First-principles data

[r2SCAN] Ba3Lu2O6 (#64): net spin moment = 0.00 μB per atom
[r2SCAN] Cs3Bi7Se12 (#8): net spin moment = 0.00 μB per atom
[r2SCAN] ZnSnN2 (#156): net spin moment = 0.00 μB per atom
[r2SCAN+rVV10] Sc3SbS (Pnma) (remark: the magnetic order is undecided): net spin moment = 0.10 μB per atom
[r2SCAN] Tl2Sc3Te6 (#12): net spin moment = 0.00 μB per atom
[r2SCAN] NbPd2 (Immm): net spin moment = 0.00 μB per atom
[r2SCAN] Zr6C5O (#12): net spin moment = 0.00 μB per atom
[r2SCAN+rVV10] Na2Pb3Br8 (#166): net spin moment = 0.00 μB per atom
[r2SCANh] Sc18Mo2O30(SO6) (#147): net spin moment = 0.00 μB per atom
[r2SCAN+rVV10] MgZnS2 (#122): net spin moment = 0.00 μB per atom
[vdW-DF3-opt2] PmHO (#166) (remark: 4f moments left out): net spin moment = 0.00 μB per atom
[HSE06] tetragonal BeSO4: net spin moment = 0.00 μB per atom
[r2SCAN] Fe7Ni (#229): net spin moment = 2.46 μB per atom
[r2SCAN0] Ba24GeSi7O40 (I-4m2): net spin moment = 0.00 μB per atom
[PBEsol] Sc5N4 (#12): net spin moment = 0.00 μB per atom
[r2SCAN] Zr6Ni16Al7 (#225): net spin moment = 0.00 μB per atom
[HSE06+D3] Sc15In16VS48 (#1) (remark: the magnetic order is undecided): net spin moment = 0.03 μB per atom
[r2SCAN+rVV10] (NO2)8Au(AsF6)7F6 (#2): net spin moment = 0.00 μB per atom
[r2SCAN] CuSeO3 (#2): net spin moment = 0.00 μB per atom [lab value: CuSeO3 (Pnma): saturation moment per atom = 0.16 μB (powder, SQUID magnetometry in 1 T)]
[r2SCAN+rVV10] CuMgO2 (#12): net spin moment = 0.00 μB per atom
[r2SCAN] Ba2Pd5Au12 (R-3m): net spin moment = 0.00 μB per atom
[r2SCAN] HfZr3BN3 (#221): net spin moment = 0.00 μB per atom
[HSE06] Na4TiO4 (#2): net spin moment = 0.00 μB per atom
[r2SCAN+rVV10] Cu2MgIn2S5 (#8): net spin moment = 0.00 μB per atom